Computed values

- Nb₅Co₁₁ (space group P4mm): PBEsol density 9.555 g/cm^3, average distance from each atom to its closest neighbor 2.532 Å, unit-cell parameter a 3.680 Å, c lattice constant 14.28 Å, average of the 12 shortest interatomic distances from the Nb site 2.590 Å
- C15 NbCr₂: PBE density 7.774 g/cm^3, average distance from each atom to its closest neighbor 2.601 Å, unit-cell parameter a 6.955 Å, average of the 16 shortest interatomic distances from the Nb site 2.916 Å; vs observed: density = 7.7 g/cm³ (C15, 298 K), a = 6.99 Å
- GaAs, (110) plane strained biaxially by -1%: PBEsol density 5.373 g/cm^3, average distance from each atom to its closest neighbor 2.434 Å, distance from arsenic to the closest atom in its first coordination shell 2.434 Å, maximum distance from As to its first-shell neighbors 2.445 Å, strain perpendicular to the (110) plane 0.578 %; vs observed: unstrained GaAs (F-43m): density = 5.32 g/cm³ (semi-insulating)
- Ti₂MoNi (space group Fm-3m): PBEsol density 7.405 g/cm^3, average distance from each atom to its closest neighbor 2.632 Å, unit-cell parameter a 6.078 Å, average of the 8 shortest interatomic distances from the Ni site 2.632 Å
- PtNi₃Si₄ (space group Cmmm): PBEsol density 8.488 g/cm^3, average distance from each atom to its closest neighbor 2.454 Å, unit-cell parameter a 5.444 Å, b 10.79 Å, c lattice constant 3.222 Å, average of the 14 shortest interatomic distances from the Si site 2.666 Å
- LiH (space group Fm-3m), +1% biaxial strain in the (001) plane: PBEsol density 0.822 g/cm^3, average distance from each atom to its closest neighbor 1.986 Å, distance from lithium to the closest atom in its first coordination shell 1.986 Å, maximum distance from Li to its first-shell neighbors 2.010 Å, strain perpendicular to the (001) plane -0.233 %; vs observed: unstrained LiH (rock-salt, Fm-3m): density = 0.8 g/cm³
- BiRuLa₂O₆ (space group R3): PBE density 7.453 g/cm^3, average distance from each atom to its closest neighbor 2.174 Å, unit-cell parameter a 5.967 Å, c lattice constant 14.82 Å, mean radius of the first coordination shell around the lanthanum site 2.446 Å
- InF₃ (space group Pm-3m), (001) plane strained biaxially by -3.6%: r2SCAN density 4.278 g/cm^3, average distance from each atom to its closest neighbor 2.020 Å, distance from indium to the closest atom in its first coordination shell 1.998 Å, maximum distance from In to its first-shell neighbors 2.089 Å, strain perpendicular to the (001) plane 0.803 %; vs observed: unstrained InF3 (hexagonal, R-3c): density = 4.39 g/cm³ (298 K)
- Ga₆P₂AsSb₃ (space group Pmm2): PBEsol density 5.193 g/cm^3, average distance from each atom to its closest neighbor 2.493 Å, unit-cell parameter a 4.115 Å, b 4.115 Å, c lattice constant 17.38 Å, average of the 4 shortest interatomic distances from the Ga site 2.519 Å
- Ca₃SiS (space group P3m1): r2SCAN density 2.104 g/cm^3, average distance from each atom to its closest neighbor 2.886 Å, unit-cell parameter a 4.631 Å, c lattice constant 7.662 Å, average of the 7 shortest interatomic distances from the S site 3.198 Å
- Ge2Sc2Se5 (space group P-3m1): rev-vdW-DF2 density 4.946 g/cm^3, average distance from each atom to its closest neighbor 2.719 Å, unit-cell parameter a 3.915 Å, c lattice constant 15.94 Å, average of the 6 shortest interatomic distances from the Sc site 2.742 Å
- BO₂N (space group Pmm2): PBEsol density 2.560 g/cm^3, average distance from each atom to its closest neighbor 1.432 Å, unit-cell parameter a 2.327 Å, b 2.745 Å, average of the 4 shortest interatomic distances from the O site 1.880 Å